DFT results

crystal	space group	system	method	remark	result	observed
CsO3I	R3m	-	DFT (LDA)	-	cell volume per atom 17.4 Å³/atom	volume 20.37 Å³/atom (296 K, diffraction)
Rh3PtAl4	Pmmm	1.5 GPa	BEEF-vdW	-	calculated E_gap 0.00 eV	-
cubic Laves phase TiCo2	-	+3% biaxial (110) strain at constant perpendicular cell length	HSE12	-	calculated E_gap 0.00 eV	-
Ba2SrTl2AsP3	Cm	-	DFT (LDA)	-	electronic density of states near the Fermi level (within about 0.2 eV) 0.120 states/eV per atom	-
Li3AsSe3S	Cm	lattice fixed to that of Li3SbSe3S	DFT-HSE06	-	lowest optical-branch frequency at the BZ center (negative for an imaginary mode) 67.54 cm⁻¹	-
Pt3Cu2	R-3m	at 4 GPa	PET-OMat-S (machine-learned potential)	-	cell volume per atom 14.0 Å³/atom	-
PtAgCu	P3m1	-	EAM (force field)	-	cell volume per atom 14.4 Å³/atom	-
LaAlSn	P-6m2	-	DFT-PBEsol	without LO-TO splitting	highest-frequency Γ mode without LO–TO splitting 311 cm⁻¹	-
ZrTiCo2Si2	Imma	-	DFT (LDA)	-	cell volume per atom 13.6 Å³/atom	-
A15 Cr3Si	-	-	revTPSS	-	electronic density of states near the Fermi level (within about 0.2 eV) 0.667 states/eV per atom	-
zinc-blende BeS	F-43m	+2% biaxial strain in the (110) plane, other dimensions held	BLYP	-	calculated E_gap 3.37 eV	unstrained BeS (F-43m): band gap 5.5 eV
LiMoOsAl	F-43m	ε_biax = +2.4% in the (001) plane	DFT-r2SCAN	without LO-TO splitting	highest-frequency Γ mode without LO–TO splitting 468 cm⁻¹	-